Task: estimate the PBE+D3(BJ) result for Ga2In4Sb3As3 (space group Cm).
Answer: V/N 30 A^3/atom

Q: What does r²SCAN give for GeSi2O6 (space group C222) (+1% uniaxial strain along [100])?
A: The d_max from Si to its first coordination shell is 1.612 Å and the strain averaged over the two transverse directions is -0.351 %.

Task: estimate the GGA-PBE result for Ge2STe (space group Cm) (-1.2% uniaxial strain along [100]) (remark: doubtful).
Answer: harmonic mean of the directional hole effective masses 0.207 mₑ

Q: What does GGA-PBEsol give for CoAl2O4 (space group Fd-3m) (remark: not the ground state)?
A: The maximum site-projected spin moment is 2.329 μ_B.
Measurements on CoAl2O4 (Fd-3m) find an ordered moment of 1.9 μB (spinel, for Co, collinear, along [001]).

Task: estimate the MACE-MPA-0+D3(BJ) (machine-learned potential) result for Al2SeS (space group P-6m2).
Answer: V/N 23 A^3/atom

Task: estimate the PET-MAD-S 1.6 (machine-learned potential) result for Ga4CaO7 (space group C2/c) (-1% [001] uniaxial strain).
Answer: ΔE vs. the undeformed cell 0.650 meV/atom and applied uniaxial stress (σ > 0 for tension) -1.526 GPa

Q: What does GGA-PBEsol give for CuIn2SnO6 (space group P-6m2) (+0.5% biaxial strain in the (0001) plane)?
A: The net magnetic moment μ is 0.1 μ_B/atom.

Task: estimate the GGA-PBEsol result for NiPdGe2 (space group P2_1/m).
Answer: average nearest-neighbor distance at the 10-coordinate Pd site 2.678 Å

Q: What does MACE-MPA-0 (machine-learned potential) give for Zn2CdMgS4 (space group P3m1)?
A: The Hill shear modulus is 20.69 GPa, the VRH Young's modulus is 55.54 GPa, the elastic constant C11 is 89.70 GPa, the elastic constant C12 is 46.37 GPa, the elastic constant C13 is 38.29 GPa and the elastic constant C33 is 103.1 GPa.

Q: What does r2SCAN+D3(BJ) give for HgCl (space group Pm-3m)?
A: The density ρ is 8.528 g/cc, the mean NN distance is 3.102 Å, the lattice parameter a is 3.582 Å and the minimum pair distance r_min around Hg sites is 3.102 Å.
In the lab, HgCl (calomel, I4/mmm) shows a density of 7.2 g/cm³.

Task: estimate the CHGNet 0.3.0 (machine-learned potential) result for SrCaSn2O6 (space group P4/mmm) (remark: without LO-TO splitting).
Answer: highest-frequency Γ mode without LO–TO splitting 743 cm^-1

Task: estimate the r²SCAN result for CrTiC2 (space group R-3m).
Answer: electronic density of states near the Fermi level (within about 0.2 eV) 0.431 states/eV per atom and avg. Fermi velocity vF 3.165 10⁵ m/s

Task: estimate the PBE+D3(BJ) result for γ-CuI (space group F-43m).
Answer: V/N 27 A^3/atom
Experiment gives it a volume of 27.74 Å³/atom (diffraction).

Task: estimate the GGA-PBE result for Al4GaIn3O12 (space group R3) (under an applied pressure of 20 GPa) (remark: doubtful).
Answer: harmonic mean of the directional hole effective masses 3.056 mₑ

Task: estimate the PET-OMAD-S (machine-learned potential) result for CaGa2As2 (space group R-3m) (+2% uniaxial strain along [11-20], other dimensions held) (remark: without LO-TO splitting).
Answer: highest-frequency Γ mode without LO–TO splitting 267 cm^-1

Q: What does HSEsol give for cuprite-type Ag2O?
A: The calculated E_gap is 1.2 eV.
In the lab, it shows a band gap of 1.46 eV (p-type).

Task: estimate the r2SCAN+D3(BJ)-ATM result for MoSeTe (space group R3m) (+4.5% [1-100]/[0001] shear strain).
Answer: static εr 15

Task: estimate the LDA result for SnGeF2I2 (space group R-3m).
Answer: V/N 24 A^3/atom

Task: estimate the PET-OMat-S+D3(BJ) (machine-learned potential) result for AlGaInAs3 (space group Cm).
Answer: formation energy from the elements -0.3 eV/atom

Q: What does r²SCAN give for chalcopyrite AgInS2 (space group I-42d) (-1% biaxial strain in the (110) plane)?
A: The harmonic mean of the directional hole effective masses is 0.363 mₑ, the ΔE vs. the undeformed cell is 1.233 meV/atom and the half-trace of the in-plane stress tensor (compression negative) is -0.800 GPa.

Q: What does GGA-PBE give for VWTa4C6 (space group P3m1)?
A: The V/N is 11 A^3/atom.

Q: What does SCAN give for Ta2Sb (space group P6_3/mmc)?
A: The V/N is 19 A^3/atom.

Q: What does EAM (force field) give for Ni2PdFe3 (space group C2/m) ((001) in-plane biaxial strain of -2%)?
A: The ΔE vs. the undeformed cell is 7.999 meV/atom and the half-trace of the in-plane stress tensor (compression negative) is -5.428 GPa.

Q: What does GGA-PBE give for WO3 (space group Cmcm)?
A: The average electron effective mass is 0.37 mₑ.
Measurements on WO3 (P21/c) find an electron mass of 0.9 m_e (298 K, approximate value).